formula & space group & case & method & remark & result & measured \\
\hline
Sc2SeP & No. 160 & - & PBEsol & - & elastic constant C13 56.39 GPa; elastic constant C33 192.9 GPa; elastic constant C44 68.92 GPa; Drude plasma energy (mean over directions) 3.245 eV; Drude plasma energy (in the basal plane) 3.859 eV; Drude plasma energy (along c) 1.343 eV & - \\
Na2AlGaSe4 & I-42m & - & TM & doubtful & electron effective mass 0.42 m_e & - \\
Ta2HfC2Si & No. 107 & at the lattice parameters of Ta2NbC2Si & PBEsol & without LO-TO splitting & highest zone-center phonon 673 cm-1 & - \\
ordered MgSe0.5Te0.5 & No. 122 & - & DSH & - & theoretical band gap 3.86 eV & - \\
GaAl2N3 & No. 139 & -0.8% biaxial strain parallel to (001) & rSCAN & - & theoretical smallest direct gap 4.170 eV & GaAl2N3 (alloy, P63mc): band gap 4.87 eV (film, optical transmittance and reflectance) \\
InAl3N4 & P3m1 & - & PET-MAD-S 1.6 (machine-learned potential) & - & volume 11.6 Å³/atom & - \\
HgZn3SeTe3 & No. 25 & - & r2SCAN & - & volume 28.5 Å³/atom & - \\
AgFeO2 & I-42d & - & HISS & - & theoretical band gap 2.94 eV & AgFeO2 (3-layer polytype, R-3m): optical gap 1.82 eV (powder, diffuse reflectance) \\
Li3Cl2At & No. 44 & +1.2% biaxial strain parallel to (001) & r2SCAN & - & static dielectric constant 5.6 & - \\
VHf2NbC4 & No. 47 & - & HSE06 & - & density of states within about 0.2 eV of the Fermi level 0.284 states/eV per atom & - \\
NiCu2Sn2 & No. 187 & +3.6% shear, axes [1-100] and [0001] & MS-PBEl & - & density of states within about 0.2 eV of the Fermi level 0.258 states/eV per atom & - \\
La4O4TeS & No. 65 & - & HSE06 & doubtful: it includes the strain energy of another functional's geometry & energy of mixing from La2O2Te and La2O2S in the I4/mmm structure 19.20 meV/atom & - \\
GeBi4STe6 & No. 164 & - & LDA & - & electron effective mass 0.19 m_e & - \\
In2Ga2STe3 & P3m1 & - & LDA & - & theoretical smallest direct gap 0.180 eV & - \\
CeLiGe & No. 194 & - & PET-OMat-S (machine-learned potential) & - & shear modulus (Hill average) 39.06 GPa; Young's modulus (Hill average) 91.49 GPa; Poisson's ratio (Hill average) 0.171; longitudinal speed of sound in a polycrystal 4.205 km/s; transverse speed of sound in a polycrystal 2.648 km/s; elastic Debye temperature 310.5 K & - \\
GaAuO3 & No. 65 & - & r2SCAN & - & hole mass (harmonic mean over directions) 1.815 m_e; highest zone-centre vibration of the computed cell 794.8 cm⁻¹ & - \\